Calculated properties

| Compound | Symmetry | System | measured | Functional | Remark | Result |
|---|---|---|---|---|---|---|
| NiRu | P4/nmm, #129 | - | - | r2SCAN | - | lattice constant a 2.614 Å; lattice constant c 7.073 Å; density 10.98 g/cm³; mean distance to the nearest neighbour 2.519 Å |
| alpha-Cl₃Mo | C2/m, #12 | - | a = 6.112, b = 9.782, c = 6.315 Å (300 K, powder X-ray diffraction, on the paper's own axes), density 3.74 g/cm³ (α) | r2SCAN+rVV10 | - | lattice constant a 6.097 Å; lattice constant b 9.937 Å; lattice constant c 6.308 Å; density 3.705 g/cm³; mean distance to the nearest neighbour 2.422 Å; β of the conventional cell 108.4 ° |
| antiperovskite OSnSr₃ | Pm3̄m, #221 | - | a = 5.139 Å (cubic antiperovskite, single crystal, literature diffraction value), density 4.78 g/cm³ (perovskite type) | r2SCAN | - | lattice constant a 5.146 Å; density 4.843 g/cm³; mean distance to the nearest neighbour 2.786 Å; mean distance from Sr to its 2 nearest neighbours 2.573 Å |
| Pt3Ag2Cu | P-3m1 | -1% uniaxial strain along [11-20] | - | r2SCAN | - | lattice constant a 2.770 Å; lattice constant c 13.78 Å; density 15.79 g/cm³; mean distance to the nearest neighbour 2.683 Å; shortest distance from Pt to its first shell of neighbours 2.624 Å; longest distance from Pt to its first shell of neighbours 2.889 Å |
| AlGaIn₂P₄ | I4̄, #82 | - | - | r2SCAN | - | lattice constant a 5.691 Å; lattice constant c 11.30 Å; density 4.085 g/cm³; mean distance to the nearest neighbour 2.417 Å |
| MgZnO2 | P-4m2 | +1% biaxial strain in the (001) plane | - | r2SCAN | - | lattice constant a 3.262 Å; lattice constant c 8.927 Å; density 4.253 g/cm³; mean distance to the nearest neighbour 1.972 Å; shortest distance from O to its first shell of neighbours 1.964 Å; longest distance from O to its first shell of neighbours 1.984 Å |
| 2H-S₂W | P6₃/mmc, #194 | (0001) plane strained biaxially by +0.75% | unstrained S2W (C7, P63/mmc): density 7.5 g/cm³; unstrained S2W (hexagonal P63/mmc): a = 3.164, c = 12.35 Å | r2SCAN+D3(BJ) | - | lattice constant a 3.193 Å; lattice constant c 12.36 Å; density 7.546 g/cm³; mean distance to the nearest neighbour 2.410 Å; shortest distance from S to its first shell of neighbours 2.410 Å; longest distance from S to its first shell of neighbours 2.410 Å |
| BrCl₃CsOV | P1, #1 | (100) plane strained biaxially by -1% | - | r2SCAN | - | lattice constant a 5.487 Å; lattice constant b 6.233 Å; lattice constant c 6.968 Å; density 3.177 g/cm³; mean distance to the nearest neighbour 2.268 Å; shortest distance from Cl to its first shell of neighbours 2.251 Å |
| Cd₃Hg₂S₅ | I4̄m2, #119 | - | - | r2SCAN | - | lattice constant a 4.177 Å; lattice constant c 29.39 Å; density 5.820 g/cm³; mean distance to the nearest neighbour 2.549 Å |
| HfTiSe2Te2 | P2/m | -2% uniaxial strain along [010] | - | rVV10 | - | lattice constant a 6.598 Å; lattice constant b 3.698 Å; lattice constant c 6.625 Å; density 6.574 g/cm³; mean distance to the nearest neighbour 2.698 Å; shortest distance from Hf to its first shell of neighbours 2.681 Å |
| LaZnP | Cmcm | - | - | r2SCAN | - | lattice constant a 4.058 Å; lattice constant b 7.024 Å; lattice constant c 8.806 Å; density 6.225 g/cm³; mean distance to the nearest neighbour 2.632 Å; mean distance from P to its 3 nearest neighbours 2.342 Å |
| Be₂SSe₄Zn₃ | R3m, #160 | - | - | r2SCAN | - | lattice constant a 3.826 Å; lattice constant c 47.07 Å; density 4.694 g/cm³; mean distance to the nearest neighbour 2.300 Å; shortest distance from Be to its first shell of neighbours 2.222 Å; longest distance from Be to its first shell of neighbours 2.315 Å |
| AtH₂Na₃ | I4/mmm, #139 | (001) plane strained biaxially by -1% | - | r2SCAN | - | lattice constant a 4.537 Å; lattice constant c 12.11 Å; density 3.744 g/cm³; mean distance to the nearest neighbour 2.488 Å; shortest distance from At to its first shell of neighbours 3.208 Å; longest distance from At to its first shell of neighbours 3.208 Å |
| Al₃Ga₂O₈ | C2/m, #12 | (010) plane strained biaxially by +2% | - | r2SCAN | - | lattice constant a 9.923 Å; lattice constant b 5.644 Å; lattice constant c 4.994 Å; density 4.454 g/cm³; mean distance to the nearest neighbour 1.866 Å; shortest distance from Al to its first shell of neighbours 1.873 Å |
| HKS | P2₁/m, #11 | (001) plane strained biaxially by +2.4% | HKS (P21/m): a = 4.306, b = 4.91, c = 6.538 Å (4 K, neutron powder diffraction, on the paper's own axes); unstrained HKS (B22, R-3m): density 1.71 g/cm³ | r2SCAN | - | lattice constant a 4.459 Å; lattice constant b 5.046 Å; lattice constant c 6.542 Å; density 1.659 g/cm³; mean distance to the nearest neighbour 1.879 Å; shortest distance from H to its first shell of neighbours 1.345 Å |
| Co₂CuNb | Fm3̄m, #225 | - | - | r2SCAN | - | lattice constant a 5.798 Å; density 9.351 g/cm³; mean distance to the nearest neighbour 2.510 Å; shortest distance from Nb to its first shell of neighbours 2.510 Å; longest distance from Nb to its first shell of neighbours 2.510 Å |
| BaRuFeO6 | P312 | - | - | PBEsol | doubtful | lattice constant a 5.074 Å; lattice constant c 5.561 Å; density 5.226 g/cm³; mean distance to the nearest neighbour 1.938 Å |
| Cd₂MgS₂Se | Imm2, #44 | pressure: 3 GPa | - | HSE06 | - | lattice constant a 4.111 Å; lattice constant b 4.121 Å; lattice constant c 17.33 Å; density 4.437 g/cm³; mean distance to the nearest neighbour 2.485 Å; shortest distance from Cd to its first shell of neighbours 2.511 Å |
| F₆HfSr | Fm3̄m, #225 | initially in the Fm-3m phase | - | r2SCAN | - | lattice constant a 8.837 Å; density 3.659 g/cm³; mean distance to the nearest neighbour 2.054 Å; shortest distance from Hf to another atom 2.003 Å |
| Cd₂HfO₄ | C2/m, #12 | - | - | r2SCAN | - | lattice constant a 11.13 Å; lattice constant b 3.277 Å; lattice constant c 5.735 Å; density 8.188 g/cm³; mean distance to the nearest neighbour 2.103 Å; β of the conventional cell 115.0 ° |
| BeZnSe2 | Pna21 | at 3 GPa | - | r2SCAN | - | lattice constant a 6.496 Å; lattice constant b 7.553 Å; lattice constant c 6.207 Å; density 5.067 g/cm³; mean distance to the nearest neighbour 2.260 Å; shortest distance from Be to its first shell of neighbours 2.204 Å |
| As₄MgNa₂Rb₂Zn₃ | Fmm2, #42 | pressure: 3 GPa | - | HSE06 | - | lattice constant a 8.408 Å; lattice constant b 8.448 Å; lattice constant c 15.62 Å; density 4.414 g/cm³; mean distance to the nearest neighbour 2.765 Å; shortest distance from Na to its first shell of neighbours 3.032 Å |
| AgAsSc₂Se₂ | I4̄m2, #119 | - | - | r2SCAN | - | lattice constant a 4.319 Å; lattice constant c 17.87 Å; density 4.292 g/cm³; mean distance to the nearest neighbour 2.600 Å; shortest distance from As to its first shell of neighbours 2.638 Å; longest distance from As to its first shell of neighbours 2.638 Å |
| Al₂AsGa₃Sb₄ | R3m, #160 | -0.8% uniaxial deformation along [0001] | - | r2SCAN | - | lattice constant a 4.297 Å; lattice constant c 52.11 Å; density 4.933 g/cm³; mean distance to the nearest neighbour 2.595 Å; shortest distance from As to its first shell of neighbours 2.449 Å; longest distance from As to its first shell of neighbours 2.580 Å |